Within PBE, monoclinic TiWNb₃Ru₅ (Pm, monoclinic) is found to have a mean atomic volume of 15.6 Å^3/atom.
Within PET-OMat-S (machine-learned potential), NbW2CN2 (P3m1) is found to have a mean atomic volume of 10.7 Å^3/atom.
orthorhombic B₂NP (Pmm2, orthorhombic) (at 0.5 GPa) was studied in GFN1-xTB (tight binding) (remark: doubtful), where its mean atomic volume equals 11.5 Å^3/atom.
Within PET-OMat-S+D3(BJ) (machine-learned potential), beta-Ga2O3 (C2/m) (+1% uniaxial strain along [010]) is found to have a mean atomic volume of 10.8 Å^3/atom. Measurements on unstrained Ga2O3 (C2/m) find a volume of 10.44 Å³/atom (273 K, diffraction).
Ag4Bi4Se7S (R3m) was studied in SevenNet-l3i5 (machine-learned potential), where its mean atomic volume equals 25.0 Å^3/atom.
Within PET-OMAD-S+D3(BJ) (machine-learned potential), beta-trisilicon tetranitride (P6₃/m, hexagonal) is found to have a mean atomic volume of 10.4 Å^3/atom. In experiments on Si3N4 (P63/m), the volume is 10.39 Å³/atom (200 K, diffraction).
HfTiNi2Sn2 (Pmn21) was studied in PET-MAD-S 1.6 (machine-learned potential), where its mean atomic volume equals 17.9 Å^3/atom.
monoclinic Sc₃InN₄ (C2/m, monoclinic) was studied in r2SCAN, where its mean atomic volume equals 11.7 Å^3/atom.
Within PBE+D3(BJ), D019 MgCd₃ is found to have a mean atomic volume of 20.4 Å^3/atom. Experimentally, it has a volume of 21.22 Å³/atom (diffraction).
Within PBEsol, orthorhombic Hf₄CN₃ (Cmmm, orthorhombic) (+2% biaxial strain in the (100) plane) is found to have a mean atomic volume of 11.9 Å^3/atom.
trigonal Mg₃SSe₂ (P-3m1, trigonal) was studied in PBEsol, where its mean atomic volume equals 19.2 Å^3/atom.
Within r2SCAN, hexagonal Ti₆BSi₂ (P-62m, hexagonal) is found to have a mean atomic volume of 14.6 Å^3/atom. Measurements on it find a volume of 14.86 Å³/atom (diffraction).
trigonal Sc₂AlN₃ (P-3m1, trigonal) was studied in LDA, where its mean atomic volume equals 9.9 Å^3/atom.
orthorhombic IrCoCu₂Al₄ (Cmm2, orthorhombic) (+0.75% uniaxial strain along [010]) was studied in MACE-MPA-0 (machine-learned potential), where its mean atomic volume equals 13.0 Å^3/atom.
Within LDA, Cd5HgSe6 (P-3m1) (at 0.5 GPa) is found to have a mean atomic volume of 21.9 Å^3/atom.
Within rSCAN, Ba2SrTi3O9 (P4mm) is found to have a mean atomic volume of 12.6 Å^3/atom.
Within r2SCAN, Te (Pm-3m) (-1% uniaxial strain along [110]) is found to have a mean atomic volume of 32.3 Å^3/atom. In experiments on unstrained Te (P3221), the volume is 33.77 Å³/atom (diffraction).
monoclinic TaWC₂ (C2/m, monoclinic) was studied in MACE-MPA-0 (machine-learned potential), where its mean atomic volume equals 10.9 Å^3/atom.
Within PBE, trigonal HgCd₃S₂Se₂ (P3m1, trigonal) (+2% biaxial strain in the (0001) plane) is found to have a mean atomic volume of 28.9 Å^3/atom.
Within PBEsol, cubic Li₃La (Fm-3m, cubic) is found to have a mean atomic volume of 25.4 Å^3/atom.
Zr2Ag (I4/mmm) was studied in EAM (force field) (remark: doubtful: it relaxed to a cell whose proportions differ from the given one's by over 8%), where its mean atomic volume equals 21.4 Å^3/atom. Experimentally, Zr2Ag (I4/mmm) has a volume of 21.08 Å³/atom (diffraction).
monoclinic HfO2 (P21/c) was studied in PBE, where its mean atomic volume equals 11.7 Å^3/atom. Measurements on it find a volume of 11.53 Å³/atom (diffraction).
Within CHGNet 0.3.0 (machine-learned potential), maricite sodium manganese orthophosphate (remark: not the ground state) is found to have a mean atomic volume of 12.4 Å^3/atom. When it is measured, the volume is 11.46 Å³/atom (diffraction).
D022 MoAl₃ (+1.6% uniaxial strain along [110]) was studied in PBEsol, where its mean atomic volume equals 15.0 Å^3/atom. In the lab, unstrained MoAl3 (Cm) shows a volume of 15.11 Å³/atom (diffraction).
Within r2SCAN, D022 TiAl3 (I4/mmm) is found to have a mean atomic volume of 15.7 Å^3/atom.
GeSi9 (Cm) (-2% uniaxial strain along [010]) was studied in Tersoff (force field), where its mean atomic volume equals 20.1 Å^3/atom.
Within PW91, MgCu2-type ZrW₂ (-2.4% biaxial strain in the (001) plane) is found to have a mean atomic volume of 18.3 Å^3/atom. In the lab, unstrained ZrW2 (Fd-3m) shows a volume of 18.40 Å³/atom (diffraction).
columbite titanium(IV) oxide (+2.4% biaxial strain in the (010) plane) was studied in PET-OMat-S (machine-learned potential), where its mean atomic volume equals 10.8 Å^3/atom. Measurements on unstrained TiO2 (P42/mnm) find a volume of 10.38 Å³/atom (diffraction).
orthorhombic K₂NaInAs₂ (Ibam, orthorhombic) was studied in PBEsol, where its mean atomic volume equals 29.1 Å^3/atom. In experiments on it, the volume is 29.26 Å³/atom (diffraction).
trigonal YAlN₂ (P3m1, trigonal) (-2.4% biaxial strain in the (0001) plane) was studied in PET-OMAD-S (machine-learned potential), where its mean atomic volume equals 13.7 Å^3/atom.
cubic PbSrHfNbO₆ (F-43m, cubic) was studied in PBEsol, where its mean atomic volume equals 13.4 Å^3/atom.
Within PBE, trigonal InGaN₂ (P3m1, trigonal) is found to have a mean atomic volume of 13.9 Å^3/atom.